| compound | symmetry | case | theory | result | experimental value |
|---|---|---|---|---|---|
| Cu2MnNiF7 | Imma | - | PBE+U | lattice constant a 7.587 Å; lattice constant b 10.47 Å; lattice constant c 7.014 Å | - |
| TaRuAgAl | F-43m | - | GGA-PBE | lattice constant a 6.351 Å; density 10.81 g/cm³; mean distance to the nearest neighbour 2.750 Å | - |
| L10 MnGa | P4/mmm, tetragonal | at 3 GPa | GGA-PBE | lattice constant a 2.703 Å; lattice constant c 3.616 Å; density 7.837 g/cm³; mean distance to the nearest neighbour 2.631 Å; shortest distance from Ga to its first shell of neighbours 2.631 Å; longest distance from Ga to its first shell of neighbours 2.703 Å | - |
| W5MoN6 | P-6m2 | at 5 GPa | GGA-PBE | lattice constant a 2.856 Å; lattice constant c 17.36 Å; density 14.88 g/cm³; mean distance to the nearest neighbour 2.182 Å; shortest distance from W to its first shell of neighbours 2.152 Å; longest distance from W to its first shell of neighbours 2.203 Å | - |
| ZnSnO3 | R3c | -1.2% biaxial strain in the (0001) plane | GGA-PBE | lattice constant a 5.286 Å; lattice constant c 14.38 Å; density 6.644 g/cm³; mean distance to the nearest neighbour 2.022 Å; shortest distance from O to its first shell of neighbours 2.012 Å; longest distance from O to its first shell of neighbours 2.338 Å | unstrained ZnSnO3 (R3c): a = 5.262, c = 14.003 Å (powder) |
| potassium copper lanthanum chloride K2CuLaCl6 | Fm-3m, cubic | at 2 GPa | GGA-PBEsol | lattice constant a 10.20 Å; density 3.091 g/cm³; mean distance to the nearest neighbour 2.676 Å; shortest distance from Cu to its first shell of neighbours 2.407 Å; longest distance from Cu to its first shell of neighbours 2.407 Å; change in volume -5.164 % | - |
| titanium zirconium oxide TiZrO4 | R-3m, rhombohedral | at 9 GPa | GGA-PBEsol | lattice constant a 3.471 Å; lattice constant c 16.61 Å; density 5.835 g/cm³; mean distance to the nearest neighbour 2.065 Å; shortest distance from Ti to its first shell of neighbours 2.021 Å; longest distance from Ti to its first shell of neighbours 2.095 Å | TiZrO4 (orthorhombic, Pbcn) at ambient pressure: density 5.06 g/cm³ |
| barium strontium titanium oxide BaSrTi2O6 | P4/mmm, tetragonal | - | DFT-LDA | lattice constant a 5.529 Å; lattice constant c 3.903 Å; density 5.798 g/cm³; mean distance to the nearest neighbour 2.113 Å; shortest distance from Sr to its first shell of neighbours 2.739 Å; longest distance from Sr to its first shell of neighbours 2.765 Å | - |
| ruthenium nickel germanide RuNiGe2 | Pmn21, orthorhombic | at 10 GPa | r²SCAN | lattice constant a 3.091 Å; lattice constant b 5.533 Å; lattice constant c 6.269 Å; density 9.449 g/cm³; mean distance to the nearest neighbour 2.370 Å; shortest distance from Ni to its first shell of neighbours 2.381 Å | - |
| cubic YSn3 | - | -3.6% uniaxial strain along [111] | GGA-PBEsol | lattice constant a 4.629 Å; density 7.461 g/cm³; mean distance to the nearest neighbour 3.220 Å; shortest distance from Y to its first shell of neighbours 3.220 Å; longest distance from Y to its first shell of neighbours 3.326 Å; mean transverse strain 1.244 % | unstrained YSn3 (Pm-3m): a = 4.667 Å (experimental value quoted from Kawashima et al.) |
| gamma-CuBr | F-43m | - | GGA-PBEsol | lattice constant a 5.580 Å; density 5.484 g/cm³; mean distance to the nearest neighbour 2.416 Å | a = 5.691 Å (sphalerite, 298 K), density 5.137 g/cm³ (γ, 289 K, pycnometry) |
| MnFe2Co4Ni5 | Pmmm | at 4 GPa | GGA-PBEsol | lattice constant a 3.469 Å; lattice constant b 3.476 Å; lattice constant c 10.31 Å; density 9.294 g/cm³; mean distance to the nearest neighbour 2.436 Å; shortest distance from Ni to its first shell of neighbours 2.433 Å | - |
| SnGeO2S2 | Cmmm | at 4 GPa | GGA-PBE | lattice constant a 6.562 Å; lattice constant b 8.275 Å; lattice constant c 3.391 Å; density 5.185 g/cm³; mean distance to the nearest neighbour 2.122 Å; shortest distance from Ge to its first shell of neighbours 1.992 Å | - |
| hexagonal BaVSe3 | P63/mmc, hexagonal | -1.5% biaxial strain in the (0001) plane | GGA-PBE | lattice constant a 6.911 Å; lattice constant c 6.064 Å; density 5.630 g/cm³; mean distance to the nearest neighbour 2.708 Å; shortest distance from Ba to its first shell of neighbours 3.455 Å; longest distance from Ba to its first shell of neighbours 3.619 Å | unstrained BaVSe3 (P63/mmc): a = 6.999, c = 5.862 Å (diffraction) |
| Ti4CN3 | Cmmm, orthorhombic | +0.8% uniaxial strain along [001] | GGA-PBE | lattice constant a 6.026 Å; lattice constant b 8.536 Å; lattice constant c 3.041 Å; density 5.213 g/cm³; mean distance to the nearest neighbour 2.127 Å; shortest distance from C to its first shell of neighbours 2.113 Å | - |
| La3Mn4Ni9B2 | P6/mmm | - | GGA-PBE | lattice constant a 5.198 Å; lattice constant c 10.97 Å | - |
| calcium lead copper oxide CaPbCuO3 | Imm2, orthorhombic | at 2.5 GPa | GGA-PBEsol | lattice constant a 3.365 Å; lattice constant b 3.852 Å; lattice constant c 12.33 Å; density 7.457 g/cm³; mean distance to the nearest neighbour 2.081 Å; mean distance from the Ca site to its 7 nearest neighbours 2.483 Å | - |
| rubidium cadmium nickel fluoride Rb3CdNi2F9 | P4/mmm, tetragonal | - | PBE+U | lattice constant a 4.284 Å; lattice constant c 12.73 Å | - |
| Si3As3N | P63/m, hexagonal | +3% biaxial strain in the (0001) plane | r²SCAN | lattice constant a 9.533 Å; lattice constant c 3.748 Å; density 3.637 g/cm³; mean distance to the nearest neighbour 2.026 Å; shortest distance from As to its first shell of neighbours 2.370 Å; longest distance from As to its first shell of neighbours 2.444 Å | - |
| W5GeSi9 | Fmm2, orthorhombic | - | GGA-PBE | lattice constant a 4.587 Å; lattice constant b 22.93 Å; lattice constant c 7.904 Å; density 9.945 g/cm³; mean distance to the nearest neighbour 2.611 Å; shortest distance from Si to its first shell of neighbours 2.598 Å | - |
| potassium sodium scandium fluoride K2NaScF6 | P4/mmm, tetragonal | - | GGA-PBE | lattice constant a 6.132 Å; lattice constant c 4.280 Å; density 2.684 g/cm³; mean distance to the nearest neighbour 2.248 Å; shortest distance from Sc to its first shell of neighbours 1.991 Å; longest distance from Sc to its first shell of neighbours 2.140 Å | - |
| Al2NP | P3m1, trigonal | - | PBE+D3(BJ) | lattice constant a 3.291 Å; lattice constant c 11.50 Å; density 3.048 g/cm³; mean distance to the nearest neighbour 2.106 Å | - |
| tantalum molybdenum carbide Ta2MoC3 | P-3m1, trigonal | - | r²SCAN | lattice constant a 3.137 Å; lattice constant c 7.677 Å; density 12.54 g/cm³; mean distance to the nearest neighbour 2.213 Å | - |
| copper bismuth fluoride CuBiF4 | Cmmm, orthorhombic | at 12 GPa | GGA-PBEsol | lattice constant a 6.718 Å; lattice constant b 6.215 Å; lattice constant c 3.857 Å; density 7.187 g/cm³; mean distance to the nearest neighbour 2.028 Å; mean distance from the Bi site to its 6 nearest neighbours 2.247 Å | - |
| CuInPCl | I212121, orthorhombic | +1% biaxial strain in the (001) plane | GGA-PBEsol | lattice constant a 5.738 Å; lattice constant b 6.002 Å; lattice constant c 10.57 Å; density 4.467 g/cm³; mean distance to the nearest neighbour 2.345 Å; shortest distance from P to its first shell of neighbours 2.207 Å | - |
| Ge8SSe7 | Pm | -1.5% biaxial strain in the (001) plane | rev-vdW-DF2 | lattice constant a 8.613 Å; lattice constant b 3.808 Å; lattice constant c 11.01 Å; density 5.363 g/cm³; mean distance to the nearest neighbour 2.565 Å; shortest distance from Ge to its first shell of neighbours 2.447 Å | - |
| chromium niobium fluoride CrNbF6 | I4/mmm, tetragonal | - | r²SCAN | lattice constant a 5.653 Å; lattice constant c 8.549 Å; density 3.147 g/cm³; mean distance to the nearest neighbour 1.953 Å; shortest distance from Nb to its first shell of neighbours 1.914 Å; longest distance from Nb to its first shell of neighbours 2.021 Å | a = 5.54, c = 8.453 Å (293 K, diffraction) |
| Co3TeF12 | I4/mmm, tetragonal | - | PBE+U | lattice constant a 7.988 Å; lattice constant c 8.020 Å | - |
| cadmium mercury telluride CdHg5Te6 | P31m, trigonal | - | GGA-PBEsol | lattice constant a 7.964 Å; lattice constant c 7.555 Å; density 7.527 g/cm³; mean distance to the nearest neighbour 2.819 Å; shortest distance from Hg to its first shell of neighbours 2.820 Å; longest distance from Hg to its first shell of neighbours 2.827 Å | - |
| cubic CsSnBr3 | Pm-3m | +1.2% biaxial strain in the (111) plane | GGA-PBEsol | lattice constant a 5.770 Å; density 4.250 g/cm³; mean distance to the nearest neighbour 3.116 Å; shortest distance from Br to its first shell of neighbours 2.885 Å; longest distance from Br to its first shell of neighbours 2.885 Å; strain normal to the (111) plane -1.545 % | unstrained CsSnBr3 (cubic perovskite, Pm-3m): a = 5.803 Å (300 K, powder XRD) |
| tantalum niobium sulfide TaNbS5 | Amm2, orthorhombic | at 3 GPa | GGA-PBE | lattice constant a 4.727 Å; lattice constant b 4.861 Å; lattice constant c 14.48 Å; density 4.333 g/cm³; mean distance to the nearest neighbour 2.369 Å; shortest distance from S to its first shell of neighbours 2.327 Å | - |
| lead germanide PbGe | F-43m, cubic | - | GGA-PBE | lattice constant a 6.439 Å; density 6.962 g/cm³; mean distance to the nearest neighbour 2.788 Å | - |